compound & space group & case & method & result & experiment \\
\hline
La4CoPdN4 & Cmmm & - & PBEsol & density of electronic states g(E) within roughly 0.2 eV on either side of the Fermi level 0.422 states/eV per atom; spin polarization P close to the Fermi level -61.72 %; max. atomic spin moment ms 1.268 Bohr magnetons & - \\
PbSn4Se5 & C2/m & (001) plane strained biaxially by -1.2% & r²SCAN & distance from Pb to its farthest first-shell neighbor 3.068 Å; strain along the (001) plane normal 0.853 % & - \\
MnAg10 & C2/m & - & PBEsol & V/N 16.4 A^3/atom & - \\
HfCo2Ni2In3 & P-4m2 & - & MACE-MPA-0 (machine-learned potential) & G_VRH 50.90 GPa; aggregate Young's modulus Y (VRH) 135.4 GPa; elastic constant C11 220.8 GPa; elastic constant C12 61.70 GPa; elastic constant C13 117.0 GPa; elastic constant C33 162.2 GPa & - \\
KMnSb & P4/nmm & - & PET-OMat-S (machine-learned potential) & V/N 30.9 A^3/atom & volume = 29.00 Å³/atom (diffraction) \\
ordered SiAs0.5P0.5 & Amm2 & - & r²SCAN & D_calc 3.903 g cm⁻³; average nearest-neighbour interatomic distance 2.354 Å; lattice constant a 14.82 Å; unit cell dimension b 4.936 Å; unit-cell edge length c 5.653 Å; Si-site bond length averaged over the 5 nearest neighbours 2.483 Å & - \\
Ce2Ir3PdSi4 & P-4m2 & P = 7.5 GPa & HSE06 & magnetic moment 0.19 μ_B/atom & - \\
MgTiAg4 & Cmmm & - & SCAN+rVV10 & density of electronic states g(E) within roughly 0.2 eV on either side of the Fermi level 0.421 states/eV per atom & - \\